First-principles data

r2SCAN shifted to the HSE06 gap run on ordered Mg0.5Zn0.5Se0.5S0.5 [#156] finished: refractive index at 589 nm (E ⊥ c) = 2.28, index of refraction along c at a wavelength of 589 nm = 2.31
r2SCAN shifted to the HSE06 gap run on ordered ZnGe0.5Si0.5As2 [#82] finished: theoretical absorption onset energy minus bandgap = 0.22 eV, lowest photon energy with direct absorption coefficient α_dir ≥ 10 μm⁻¹ = 2.38 eV, direct absorption coefficient at 589 nm = 4.2 per μm, theoretical maximum power conversion efficiency of a 0.5 μm thick solar cell from direct absorption = 25.2 %
r2SCAN+U shifted to the HSE06 gap run on DyFe3(BO3)4 [P3121] finished: long-wavelength refractive index = 1.93, high-frequency relative permittivity = 3.71, real refractive index (589 nm) = 1.98, long-wavelength refractive-index anisotropy = 0.079, Δn(589 nm) = 0.087, Vd = 22
r2SCAN+rVV10 run on C28H38Cl2Cu2N2P2PtS2 [#2] finished: average N Bader charge = -1.33 e, average H Bader charge = 0.07 e, average Pt Bader charge = 0.21 e, average Cu Bader charge = 0.65 e, average C Bader charge = -0.15 e, average P Bader charge = 2.01 e
r2SCAN run on Ca4ZnAl [#123] finished: minimum calcium–zinc bond distance d_min = 3.16 Å, minimum calcium–aluminum bond distance d_min = 3.22 Å
HSE06 run on C8H8N2S2 [P21/c] finished: theoretical Eg = 3.15 eV
r2SCAN+rVV10 run on C20H18N2O8 [#2] finished: average volume per atom = 8.9 Å³ per atom; vs lab value: volume 9.54 Å³/atom (291 K, diffraction)
r2SCAN run on IrGe2 [#12] finished: theoretical band gap with SOC = 0.00 eV